Calculated properties

At the DFT (PBEsol) level, BTaO4 [F-43m, No. 216] shows a volume of 18 Å³/atom. Measurements on BTaO4 (I41/amd) find a volume of 8.82 Å³/atom (diffraction). At the r²SCAN+rVV10 level, MoZr2Se3Te3 [P3m1, No. 156] shows an elastic constant C33 of 40.24 GPa, an elastic constant C44 of 15.70 GPa and a Poisson's ratio (Hill average) of 0.206. At the HSE12 level, ZnMg2S2Se [Cmc2_1, No. 36] shows a bulk modulus of 61 GPa. At the rev-vdW-DF2 level, In2Rh4NbTa3 [Amm2, No. 38] (biaxially strained by +1.6% in the (010) plane) shows a density of states within about 0.2 eV of the Fermi level of 0.733 states/eV per atom. At the DFT-LDA level, ZrCu3NiGa [R3m] (remark: doubtful: it includes the strain energy of another functional's geometry) shows an energy of mixing from ZrNi4Ga and ZrCu4Ga in the F-43m structure of -40.18 meV/atom. At the r2SCAN meta-GGA level, Au3Ge [Pm-3m, No. 221] shows a density of states within about 0.2 eV of the Fermi level of 0.291 states/eV per atom, a Drude plasma energy (mean over directions) of 6.539 eV and a resistivity times mean free path, ρλ (mean over directions) of 11.75 10⁻¹⁶ Ω m². At the DFT (PBEsol) level, ZnHg3CdTe5 [R3m, No. 160] shows a lowest optical phonon at the zone centre (negative if imaginary) of 17.37 cm⁻¹, a mean lattice thermal conductivity at 300 K of 1.569 W/(m K), a lattice thermal conductivity across the c axis at 300 K of 1.800 W/(m K) and a mean lattice thermal conductivity at 300 K with a single isotope of each element of 1.580 W/(m K). At the DFT-LDA level, Cu2AgPd3 [P4/mmm, No. 123] shows a volume of 13 Å³/atom.